ZnSiN2 (P3m1) by PET-OMat-S (machine-learned potential) → elastic constant C44 71.88 GPa, polycrystalline Poisson's ratio ν (Hill average) 0.268, longitudinal wave velocity of the polycrystalline aggregate 7.731 km s⁻¹, transverse sound velocity vt of the polycrystalline aggregate 4.352 km s⁻¹, Debye temperature derived from elastic moduli 652.8 K
tetragonal Fe-Co-Ni compound FeCo₂Ni (P4/mmm, no. 123) by PET-OMat-S (machine-learned potential) → elastic constant C44 132.1 GPa, polycrystalline Poisson's ratio ν (Hill average) 0.295, longitudinal wave velocity of the polycrystalline aggregate 5.690 km s⁻¹, transverse sound velocity vt of the polycrystalline aggregate 3.070 km s⁻¹, Debye temperature derived from elastic moduli 458.5 K
trigonal Ag-Pd-Au-Sn compound AgPd₆AuSn₄ (P3̄m1, no. 164) by DFT (PBE) → elastic constant C44 17.41 GPa, polycrystalline Poisson's ratio ν (Hill average) 0.412, longitudinal wave velocity of the polycrystalline aggregate 3.679 km s⁻¹, transverse sound velocity vt of the polycrystalline aggregate 1.426 km s⁻¹, Debye temperature derived from elastic moduli 182.9 K
cubic W (Im3̄m, no. 229) by DFT-LDA → elastic constant C44 152.3 GPa, polycrystalline Poisson's ratio ν (Hill average) 0.294, longitudinal wave velocity of the polycrystalline aggregate 5.267 km s⁻¹, transverse sound velocity vt of the polycrystalline aggregate 2.844 km s⁻¹, Debye temperature derived from elastic moduli 380.3 K [measured: C44 = 151 GPa (bcc, single crystal, 298 K), Poisson's ratio = 0.28 (bcc), longitudinal speed of sound = 5174 m/s, or 5.174 km/s, transverse speed of sound = 2870 m/s (bcc), Debye temperature = 383 K (calorimetric, low-temperature limit)]
BaFe2ZrO6 (R3) by SevenNet-0 (machine-learned potential) → elastic constant C44 39.53 GPa, polycrystalline Poisson's ratio ν (Hill average) 0.311, longitudinal wave velocity of the polycrystalline aggregate 5.814 km s⁻¹, transverse sound velocity vt of the polycrystalline aggregate 3.044 km s⁻¹, Debye temperature derived from elastic moduli 431.9 K
hcp Fe (P6₃/mmc, no. 194) by MEAM (force field) → elastic constant C44 44.20 GPa, polycrystalline Poisson's ratio ν (Hill average) 0.377, longitudinal wave velocity of the polycrystalline aggregate 5.473 km s⁻¹, transverse sound velocity vt of the polycrystalline aggregate 2.436 km s⁻¹, Debye temperature derived from elastic moduli 359.9 K [measured: Fe (Im-3m): Poisson's ratio = 0.29 (Armco iron), longitudinal speed of sound = 5.85 km/s (polycrystal, 293 K), transverse speed of sound = 3.25 km/s, Debye temperature = 464 K (300 K, from elastic constants)]
rhombohedral Sb₂SSeTe (R3m, no. 160) by PET-MAD-S 1.6+D3(BJ) (machine-learned potential) → elastic constant C44 19.60 GPa
FePdCo2 (P4/mmm) by PET-OMat-S (machine-learned potential) → elastic constant C44 115.3 GPa, polycrystalline Poisson's ratio ν (Hill average) 0.303, longitudinal wave velocity of the polycrystalline aggregate 5.371 km s⁻¹, transverse sound velocity vt of the polycrystalline aggregate 2.856 km s⁻¹, Debye temperature derived from elastic moduli 411.2 K
rhombohedral Li-Sc-Ta-Rh compound Li₂ScTaRh₄ (R3̄m, no. 166) by MACE-MPA-0 (machine-learned potential) → elastic constant C44 49.44 GPa
hexagonal Ni-Zn-Pb compound Ni₄ZnPb (P6̄m2, no. 187) by PET-OMat-S (machine-learned potential) → elastic constant C44 12.47 GPa, polycrystalline Poisson's ratio ν (Hill average) 0.406, longitudinal wave velocity of the polycrystalline aggregate 4.083 km s⁻¹, transverse sound velocity vt of the polycrystalline aggregate 1.626 km s⁻¹, Debye temperature derived from elastic moduli 230.3 K
trigonal MgGeN₂ (P3m1, no. 156) by DFT (PBE) → elastic constant C44 55.61 GPa, polycrystalline Poisson's ratio ν (Hill average) 0.268, longitudinal wave velocity of the polycrystalline aggregate 7.249 km s⁻¹, transverse sound velocity vt of the polycrystalline aggregate 4.081 km s⁻¹, Debye temperature derived from elastic moduli 585.5 K
tetragonal PbSi₄C₃Ge₂ (I4̄m2, no. 119) by MACE-MPA-0 (machine-learned potential) (remark: doubtful: it relaxed to a cell whose proportions differ from the given one's by over 8%) → elastic constant C44 46.83 GPa, polycrystalline Poisson's ratio ν (Hill average) 0.344, longitudinal wave velocity of the polycrystalline aggregate 5.543 km s⁻¹, transverse sound velocity vt of the polycrystalline aggregate 2.702 km s⁻¹, Debye temperature derived from elastic moduli 359.8 K
trigonal Al₄Te₂SeS (P3m1, no. 156) by PET-MAD-S 1.6+D3(BJ) (machine-learned potential) → elastic constant C44 9.60 GPa
rhombohedral Au-Zn compound Au₃Zn₂ (R3̄m, no. 166) by PET-MAD-S 1.6 (machine-learned potential) → elastic constant C44 17.70 GPa, polycrystalline Poisson's ratio ν (Hill average) 0.426, longitudinal wave velocity of the polycrystalline aggregate 2.947 km s⁻¹, transverse sound velocity vt of the polycrystalline aggregate 1.057 km s⁻¹, Debye temperature derived from elastic moduli 140.5 K
B2 YAu by DFT (PBEsol) → elastic constant C44 37.56 GPa, Drude ħω_p (rms average over x, y and z) 5.378 eV, product of resistivity and electron mean free path, averaged over directions 11.85 10⁻¹⁶ Ω m², polycrystalline Poisson's ratio ν (Hill average) 0.348, longitudinal wave velocity of the polycrystalline aggregate 3.626 km s⁻¹, transverse sound velocity vt of the polycrystalline aggregate 1.751 km s⁻¹
wurtzite BP (P6₃mc, no. 186) by PET-MAD-S 1.6 (machine-learned potential) → elastic constant C44 133.6 GPa
rock-salt VN by DFT (PBE) → elastic constant C44 125.4 GPa, polycrystalline Poisson's ratio ν (Hill average) 0.284, longitudinal wave velocity of the polycrystalline aggregate 9.236 km s⁻¹, transverse sound velocity vt of the polycrystalline aggregate 5.072 km s⁻¹, Debye temperature derived from elastic moduli 816.1 K [measured: Debye temperature = 527 K (NaCl type, 298 K, diffraction, X-ray Debye-Waller factors); VN (Fm-3m): C44 = 133 GPa (film, line-focus acoustic microscopy), Poisson's ratio = 0.256 (film, VRH average of measured elastic constants)]
trigonal Fe-Pd compound Fe₃Pd (P3̄m1, no. 164) by PET-OMat-S (machine-learned potential) → elastic constant C44 67.02 GPa
cubic NiSe (nickel selenide) (F4̄3m, no. 216) by DFT-LDA → elastic constant C44 17.37 GPa, polycrystalline Poisson's ratio ν (Hill average) 0.447, longitudinal wave velocity of the polycrystalline aggregate 4.512 km s⁻¹, transverse sound velocity vt of the polycrystalline aggregate 1.399 km s⁻¹, Debye temperature derived from elastic moduli 182.5 K
rock-salt TaC (Fm-3m) by DFT (PBE) → elastic constant C44 175.8 GPa, polycrystalline Poisson's ratio ν (Hill average) 0.228, longitudinal wave velocity of the polycrystalline aggregate 6.565 km s⁻¹, transverse sound velocity vt of the polycrystalline aggregate 3.898 km s⁻¹, Debye temperature derived from elastic moduli 573.8 K [measured: C44 = 153 GPa (B1, single crystal, ultrasonics), Poisson's ratio = 0.24 (experiment of Brown et al. 1966), Debye temperature = 572 K (NaCl type, from elastic constants)]
trigonal Ga₄TeSe₃ (P3m1, no. 156) by SevenNet-l3i5+D3(BJ) (machine-learned potential) → elastic constant C44 6.03 GPa, polycrystalline Poisson's ratio ν (Hill average) 0.324
hexagonal La-Ag-Zn compound LaAgZn (P6̄m2, no. 187) by PET-OMat-S (machine-learned potential) → elastic constant C44 17.74 GPa, polycrystalline Poisson's ratio ν (Hill average) 0.347, longitudinal wave velocity of the polycrystalline aggregate 3.157 km s⁻¹, transverse sound velocity vt of the polycrystalline aggregate 1.527 km s⁻¹, Debye temperature derived from elastic moduli 177.3 K
tetragonal Sr₂HfPbO₆ (strontium hafnium lead oxide) (P4/mmm, no. 123) by SevenNet-0 (machine-learned potential) → elastic constant C44 57.98 GPa
B1 ZrN by DFT (PBEsol) → elastic constant C44 121.0 GPa, polycrystalline Poisson's ratio ν (Hill average) 0.253, longitudinal wave velocity of the polycrystalline aggregate 8.078 km s⁻¹, transverse sound velocity vt of the polycrystalline aggregate 4.644 km s⁻¹, Debye temperature derived from elastic moduli 674.3 K [measured: C44 = 138 GPa (rock salt), Poisson's ratio = 0.25, Debye temperature = 515 K (calorimetric, heat capacity)]
Al2SeS (R3m) by SevenNet-l3i5+D3(BJ) (machine-learned potential) → elastic constant C44 1.75 GPa
Pd (Fm-3m) by r2SCAN meta-GGA → elastic constant C44 64.17 GPa, polycrystalline Poisson's ratio ν (Hill average) 0.395, longitudinal wave velocity of the polycrystalline aggregate 4.502 km s⁻¹, transverse sound velocity vt of the polycrystalline aggregate 1.873 km s⁻¹, Debye temperature derived from elastic moduli 256.1 K [measured: C44 = 71.2 GPa (0 K, low-temperature limit), Poisson's ratio = 0.39 (296 K, annealed), longitudinal speed of sound = 4540 m/s, or 4.54 km/s (fcc, 293 K), transverse speed of sound = 1.958 km/s (298 K, quasi-isotropic), Debye temperature = 274 K (compiled low-temperature limit)]
trigonal Al₃GaAs₄ (aluminum gallium arsenide) (P3m1, no. 156) by GFN1-xTB (tight binding) → elastic constant C44 23.17 GPa, polycrystalline Poisson's ratio ν (Hill average) 0.307, empirically predicted hardness HV 4.324 GPa, longitudinal wave velocity of the polycrystalline aggregate 4.943 km s⁻¹, transverse sound velocity vt of the polycrystalline aggregate 2.609 km s⁻¹, Debye temperature derived from elastic moduli 308.9 K
tetragonal SrAlS₂F (P4/mmm, no. 123) by PET-MAD-S 1.6 (machine-learned potential) → elastic constant C44 61.74 GPa
rhombohedral SnSi₄Ge₅ (R3m, no. 160) by MACE-MPA-0 (machine-learned potential) → elastic constant C44 30.25 GPa
Pb3C2Ge (I-4m2) by PET-MAD-S 1.6 (machine-learned potential) → elastic constant C44 35.23 GPa
hexagonal InCuGa₂O₄ (indium copper gallium oxide) (P6̄m2, no. 187) by DFT (PBEsol) → elastic constant C44 36.98 GPa, polycrystalline Poisson's ratio ν (Hill average) 0.308, longitudinal wave velocity of the polycrystalline aggregate 6.035 km s⁻¹, transverse sound velocity vt of the polycrystalline aggregate 3.176 km s⁻¹, Debye temperature derived from elastic moduli 464.2 K
rock-salt NbC (Fm3̄m, no. 225) by WC → elastic constant C44 171.8 GPa, polycrystalline Poisson's ratio ν (Hill average) 0.228, longitudinal wave velocity of the polycrystalline aggregate 8.737 km s⁻¹, transverse sound velocity vt of the polycrystalline aggregate 5.187 km s⁻¹, Debye temperature derived from elastic moduli 766.9 K [measured: C44 = 150 GPa (rock salt, single crystal), Poisson's ratio = 0.22 (experiment of Brown et al. 1966), Debye temperature = 742 K (from elastic constants, per gram-atom of alloy)]